{"compound": "SnCdSe2", "space_group": "P4/mmm", "system": "+1.2% uniaxial strain along [001]", "method": "DFT-PBEsol", "D(E) averaged from about 0.2 eV below to about 0.2 eV above E_F [states/eV per atom]": 0.209}
{"compound": "tetragonal Hf₂AlInO₆", "space_group": "#123", "method": "DFT-r2SCAN", "D(E) averaged from about 0.2 eV below to about 0.2 eV above E_F [states/eV per atom]": 0.046}
{"compound": "tetragonal CdZnO₂", "space_group": "#123", "method": "rSCAN", "remark": "doubtful", "D(E) averaged from about 0.2 eV below to about 0.2 eV above E_F [states/eV per atom]": 0.012}
{"compound": "SnSeTe", "system": "nanosheet", "method": "DFT-PBE", "D(E) averaged from about 0.2 eV below to about 0.2 eV above E_F [states/eV per atom]": 0.379}
{"compound": "3R-NbS₂", "method": "LDA (VWN)", "D(E) averaged from about 0.2 eV below to about 0.2 eV above E_F [states/eV per atom]": 0.858, "mean carrier speed at the Fermi energy [10⁵ m/s]": 2.555}
{"compound": "rhombohedral GaInPSb", "space_group": "#160", "system": "+2.25% strain along [0001], no Poisson relaxation", "method": "DFT-PBEsol", "D(E) averaged from about 0.2 eV below to about 0.2 eV above E_F [states/eV per atom]": 0.172, "mean carrier speed at the Fermi energy [10⁵ m/s]": 3.935, "elastic strain energy [meV atom⁻¹]": 4.379, "σ (uniaxial, tension positive) [GPa]": 2.334}
{"compound": "ZrTiN2", "space_group": "P-6m2", "method": "rSCAN", "D(E) averaged from about 0.2 eV below to about 0.2 eV above E_F [states/eV per atom]": 0.279}
{"compound": "GaAgSSe", "system": "nanosheet", "method": "r²SCAN+D3(BJ)", "D(E) averaged from about 0.2 eV below to about 0.2 eV above E_F [states/eV per atom]": 0.651}
{"compound": "orthorhombic NbW₂TiC₄", "space_group": "#25", "system": "5 GPa", "method": "DFT-PBEsol", "D(E) averaged from about 0.2 eV below to about 0.2 eV above E_F [states/eV per atom]": 0.672}
{"compound": "tetrataenite (FeNi)", "system": "(001) biaxial strain, ε = -1.2%", "method": "DFT-PBEsol", "D(E) averaged from about 0.2 eV below to about 0.2 eV above E_F [states/eV per atom]": 0.644, "mean carrier speed at the Fermi energy [10⁵ m/s]": 4.579, "spin polarization near E_F [%]": -24.43, "largest on-site spin moment [μB]": 2.489, "elastic strain energy [meV atom⁻¹]": 3.511, "mean in-plane stress (negative in compression) [GPa]": -3.714, "experiment": "unstrained Fe0.5Ni0.5 (alloy, Fm-3m): ordered moment 2.54 μB (single crystal, for Fe, 300 K, disordered, neutron scattering)"}
{"compound": "tetragonal Al₄W", "space_group": "#87", "system": "(100) biaxial strain, ε = -1.2%", "method": "DFT-PBE", "remark": "doubtful: the cells may differ in a second way, such as a distortion that only some of them made, so their differences needn't come from the stated change", "D(E) averaged from about 0.2 eV below to about 0.2 eV above E_F [states/eV per atom]": 0.429, "elastic strain energy [meV atom⁻¹]": -0.439, "mean in-plane stress (negative in compression) [GPa]": -0.486}
{"compound": "monoclinic Bi₂Sn₂Ni₃", "space_group": "#12", "system": "(010) biaxial strain, ε = -3%", "method": "DFT (LDA)", "remark": "doubtful: the k-mesh, or the interpolation on it, may be too coarse", "D(E) averaged from about 0.2 eV below to about 0.2 eV above E_F [states/eV per atom]": 0.434}
{"compound": "TiMoCoAl5", "space_group": "P4/mmm", "method": "WC+SOC", "D(E) averaged from about 0.2 eV below to about 0.2 eV above E_F [states/eV per atom]": 0.736}
{"compound": "tetragonal InAgSe₂", "space_group": "#140", "method": "DFT-PBE", "D(E) averaged from about 0.2 eV below to about 0.2 eV above E_F [states/eV per atom]": 0.028}
{"compound": "trigonal MoVSnSe₆", "space_group": "#156", "method": "DFT (LDA)", "remark": "doubtful", "D(E) averaged from about 0.2 eV below to about 0.2 eV above E_F [states/eV per atom]": 0.392, "spin polarization near E_F [%]": 29.02}
{"compound": "rhombohedral AlInNAs", "space_group": "#160", "method": "DFT-PBEsol", "D(E) averaged from about 0.2 eV below to about 0.2 eV above E_F [states/eV per atom]": 0.099}
{"compound": "orthorhombic Hf₂ZrSi₂Ge", "space_group": "#65", "system": "15 GPa", "method": "rev-vdW-DF2", "D(E) averaged from about 0.2 eV below to about 0.2 eV above E_F [states/eV per atom]": 0.395}
{"compound": "Ni", "method": "DFT-r2SCAN", "D(E) averaged from about 0.2 eV below to about 0.2 eV above E_F [states/eV per atom]": 1.216, "mean carrier speed at the Fermi energy [10⁵ m/s]": 3.604, "spin polarization near E_F [%]": -76.76, "largest on-site spin moment [μB]": 0.807, "experiment": "ordered moment 0.62 μB (for Ni, neutron scattering)"}
{"compound": "orthorhombic TiSi", "space_group": "#65", "system": "+2% (001) biaxial strain, out-of-plane dimension fixed", "method": "SCAN", "D(E) averaged from about 0.2 eV below to about 0.2 eV above E_F [states/eV per atom]": 0.568, "elastic strain energy [meV atom⁻¹]": 9.308, "mean in-plane stress (negative in compression) [GPa]": 5.091}
{"compound": "rhombohedral Hg₂STe", "space_group": "#166", "method": "DFT-PBE", "D(E) averaged from about 0.2 eV below to about 0.2 eV above E_F [states/eV per atom]": 0.560, "mean carrier speed at the Fermi energy [10⁵ m/s]": 5.309}
{"compound": "HfTa4C5", "space_group": "Immm", "system": "+1% uniaxial strain along [001], other dimensions held", "method": "DFT-PBEsol", "D(E) averaged from about 0.2 eV below to about 0.2 eV above E_F [states/eV per atom]": 0.272}
{"compound": "rhombohedral AlZr", "space_group": "#166", "system": "keeping the TiAl lattice", "method": "RPBE", "D(E) averaged from about 0.2 eV below to about 0.2 eV above E_F [states/eV per atom]": 0.816, "mean carrier speed at the Fermi energy [10⁵ m/s]": 5.040}
{"compound": "trigonal MoNb₂TiN₄", "space_group": "#156", "system": "+1% (11-20) biaxial strain, out-of-plane dimension fixed", "method": "DFT-PBEsol", "D(E) averaged from about 0.2 eV below to about 0.2 eV above E_F [states/eV per atom]": 0.376, "elastic strain energy [meV atom⁻¹]": 5.499, "mean in-plane stress (negative in compression) [GPa]": 8.174}
{"compound": "monoclinic AgW₃", "space_group": "#10", "system": "7.5 GPa", "method": "DFT-PBE", "D(E) averaged from about 0.2 eV below to about 0.2 eV above E_F [states/eV per atom]": 0.639}
{"compound": "rhombohedral GaInCuO₄", "space_group": "#160", "method": "DFT-r2SCAN", "D(E) averaged from about 0.2 eV below to about 0.2 eV above E_F [states/eV per atom]": 0.151, "spin polarization near E_F [%]": -94.15, "largest on-site spin moment [μB]": 0.690}
{"compound": "D023 Al₃Hf", "space_group": "#139", "system": "+3% (110) biaxial strain, out-of-plane dimension fixed", "method": "DFT-r2SCAN", "D(E) averaged from about 0.2 eV below to about 0.2 eV above E_F [states/eV per atom]": 0.267, "elastic strain energy [meV atom⁻¹]": 26.07, "mean in-plane stress (negative in compression) [GPa]": 7.691}
{"compound": "tetragonal AlRu₂Nb", "space_group": "#123", "system": "ε_[100] = +1.2%, uniaxial", "method": "DFT (LDA)", "D(E) averaged from about 0.2 eV below to about 0.2 eV above E_F [states/eV per atom]": 0.320}
{"compound": "trigonal InCuPd", "space_group": "#156", "method": "optB88-vdW", "D(E) averaged from about 0.2 eV below to about 0.2 eV above E_F [states/eV per atom]": 0.372, "mean carrier speed at the Fermi energy [10⁵ m/s]": 8.151}
{"compound": "hexagonal AlNiY", "space_group": "#189", "method": "DFT-PBE", "D(E) averaged from about 0.2 eV below to about 0.2 eV above E_F [states/eV per atom]": 0.756}
{"compound": "hexagonal Sn₂InAg", "space_group": "#187", "method": "DFT (LDA)", "remark": "doubtful", "D(E) averaged from about 0.2 eV below to about 0.2 eV above E_F [states/eV per atom]": 0.418}
{"compound": "hexagonal GeTe", "space_group": "#194", "method": "DFT-PBE", "D(E) averaged from about 0.2 eV below to about 0.2 eV above E_F [states/eV per atom]": 0.141, "total energy with respect to the NaCl-type structure [meV atom⁻¹]": 53.18}
{"compound": "orthorhombic Cu₅Pt", "space_group": "#65", "system": "+2% strain along [001], no Poisson relaxation", "method": "DFT-PBEsol", "D(E) averaged from about 0.2 eV below to about 0.2 eV above E_F [states/eV per atom]": 0.322, "elastic strain energy [meV atom⁻¹]": 3.271, "σ (uniaxial, tension positive) [GPa]": 4.419}